DFT results

| Crystal | Space group | System | measured | Functional | Result |
|---|---|---|---|---|---|
| Ca2CdO3 | P-3m1 | - | - | r2SCAN+rVV10 | magnetic moment per atom 0.0 Bohr magnetons per atom |
| Mg2SnSiN4 | Pc | - | - | r2SCAN | magnetic moment per atom 0.0 Bohr magnetons per atom |
| Ca2Mg4AsP3 | P-3m1 | - | - | HSE06 | calculated E_g^dir 2.00 eV; calculated band gap including spin-orbit coupling 1.98 eV |
| Al14As3P11 | P3, #143 | - | - | DD-r2SCANH with spin-orbit coupling | smallest vertical gap relative to the band gap E_g, both from DD-r2SCANH 0.27 eV |
| U2KS2F4 | I4/mmm, #139 | (100) slab | - | r2SCAN | surface energy γ 0.6 J/m^2 |
| tetragonal Fe3B | I-4, #82 | - | - | r2SCAN | magnetic moment per atom 1.8 Bohr magnetons per atom |
| PbIn2Te4 (lead indium telluride) | R-3m, #166 | - | - | HSE06+D3 | formation energy per atom -0.3 eV atom⁻¹ |
| Cu2SnTe3 (copper tin telluride) | Imm2, #44 | - | - | r2SCAN+rVV10 | V/N 28 Å^3/atom |
| ScSCl | Pmmn | - | - | vdW-DF3-opt2 | formation energy per atom -2.2 eV atom⁻¹ |
| Ni2PtIrO8 (nickel platinum iridium oxide) | Cmm2, #35 | (010) slab | - | r2SCAN | surface energy γ 1.1 J/m^2 |
| Ca-Ni-Al compound CaNi4Al | Cmmm, #65 | - | - | PBEsol | B_0 134 GPa |
| 2H-WSeS | P6_3mc, #186 | - | - | r2SCAN+rVV10 | D_calc 8.46 g/cm^3; signed distance to the hull of all other phases (positive above) 7 meV per atom; cohesive energy (E_coh) 5.48 eV atom⁻¹ |
| PdGeSe | P2_13, #198 | - | - | r2SCAN | B_0 109 GPa |
| Cs2ZnSi4 (cesium zinc silicide) | Fddd, #70 | (001) slab | - | r2SCAN | surface energy γ 0.1 J/m^2 |
| Zr4Co4Si7 (zirconium cobalt silicide) | I4/mmm, #139 | - | - | r2SCAN | magnetic moment per atom 0.0 Bohr magnetons per atom |
| Ta2CsO5F | Pna2_1, #33 | - | - | HSE06 | calculated electronic band gap 5.4 eV |
| LiAsTeO6 | P312, #149 | - | - | HSE06 | calculated electronic band gap 4.7 eV |
| Co3Al2Si (cobalt aluminum silicide) | P-3m1, #164 | (10-12) slab | - | r2SCAN | WF 4.8 eV |
| WTa3SnBi3O16 | P-1, #2 | (100) slab, slab: large | - | the study of adsorption in HSE06+D4 (starting from r2SCAN's structures) | ΔE_ads(OH) at the HSE06-D4 level 1.43 eV |
| Zr-Pd-Au compound ZrPdAu2 | Pmmn, #59 | (101) slab | - | r2SCAN | surface energy γ 1.5 J/m^2 |
| Ag-Hg-Al compound AgHgAl | P-3m1, #164 | - | - | r2SCAN | magnetic moment per atom 0.0 Bohr magnetons per atom |
| RbAgZrSeS2 | Pnma | - | - | r2SCAN | B_0 35 GPa |
| NaInSe2 (sodium indium selenide) | R-3m, #166 | - | - | r2SCAN+rVV10 | calculated E_g^dir 1.73 eV |
| Zn20BeS20 (zinc beryllium sulfide) | P1, #1 | - | - | r2SCAN | formation energy per atom -0.9 eV atom⁻¹ |
| Na2Nb4O11 (sodium niobium oxide) | R-3c, #167 | - | Na2Nb4O11 (C2/c): band gap = 3.6 eV (powder) | HSE06 | calculated electronic band gap 4.2 eV |
| LaNbC2 (lanthanum niobium carbide) | Pnma, #62 | - | - | r2SCAN | magnetic moment per atom 0.0 Bohr magnetons per atom |
| TaHfMg2Sc4As8 | Cmmm, #65 | (101) slab | - | r2SCAN | surface energy γ 0.6 J/m^2 |
| Th3Ni3Sb4 (thorium nickel antimonide) | R3m, #160 | - | - | r2SCAN | formation energy per atom -0.7 eV atom⁻¹ |
| ZnMg2CuLi2Rb3TeS5 | Imm2, #44 | - | - | r2SCAN+rVV10 | V/N 23 Å^3/atom |
| ZrTa2O7 (zirconium tantalum oxide) | Cm, #8 | H interstitial (H_i) | - | r2SCAN, against HSE06's band edges | depth of the donor charge transition level from the CBM 0.64 eV; depth of the defect's deepest level from the nearer band edge 0.64 eV; acceptor level above the VBM 3.78 eV; formation energy of H_i⁺ at the VBM relative to H2 gas -2.11 eV |
| PtTe (platinum telluride) | P-3m1, #164 | - | - | r2SCAN+D4 | D_calc 10.62 g/cm^3; signed distance to the hull of all other phases (positive above) 185 meV per atom; total density of states (TDOS) at E_F 0.45 per eV per atom |
| KAlF4 (potassium aluminum fluoride) | P4/mbm, #127 | - | - | r2SCAN+rVV10 | D_calc 3.09 g/cm^3; signed distance to the hull of all other phases (positive above) -2 meV per atom; cohesive energy (E_coh) 5.06 eV atom⁻¹ |